DFT results

## Ca₂Hf₂ZrO₈ (C2/m)
evGW0@PBEsol results
calculated band gap: 6.38 eV

## FeMn₆Pd (Pmm2)
DFT-r2SCAN results
remark: doubtful
calculated band gap: 0.00 eV

## AgInS (Ima2), using the AgAuS cell parameters
vdW-DF-cx results
remark: doubtful
calculated band gap: 0.00 eV

## ordered ZnS₀.₇₅Se₀.₂₅ (Amm2)
DFT-HSE06 results
calculated band gap: 0.84 eV

## ordered Hf₀.₈Zr₀.₂Co (P4/mmm)
PBEsol+DMFT results
calculated band gap: 0.00 eV

## Sn₄CSi₃ (Amm2), -1% isotropic strain within the (001) plane
DFT-HSE06 results
calculated band gap: 0.00 eV

## V₂MoO₈ (C2/m), pressurized to 4 GPa
DFT-r2SCAN results
remark: doubtful: the gap is so narrow that the bands may be crossed or inverted
calculated band gap: 0.11 eV

## YHfFe₂CGe₂ (Cm)
DFT-r2SCAN results
calculated band gap: 0.00 eV

## trirutile MgBi₂O₆
B3PW91 results
calculated band gap: 1.32 eV
experimental value: band gap 1.8 eV (powder, optical band gap)

## Li2AgAsI6 (R-3), at 2 GPa
DFT-PBEsol results
calculated band gap: 1.63 eV

## CrMn₂I₆ (C2/m)
DFT-HSE06 results
calculated band gap: 1.65 eV

## SnSeTe (C2/m), +1% biaxial strain in the (100) plane
DFT-HSE06 results
calculated band gap: 0.00 eV

## Ti₂TaCo (Ama2)
DFT-PBEsol results
calculated band gap: 0.00 eV

## CsKMgPb (Ama2)
DFT-r2SCAN results
calculated band gap: 0.22 eV

## LiLu₂NbO₆ (P2₁/c), using the LiLa₂NbO₆ cell parameters
DFT-HSE06 results
calculated band gap: 5.17 eV

## K4Ta3NbO12 (Im-3m), -1% biaxial strain in the (111) plane
DFT-PBEsol results
calculated band gap: 1.91 eV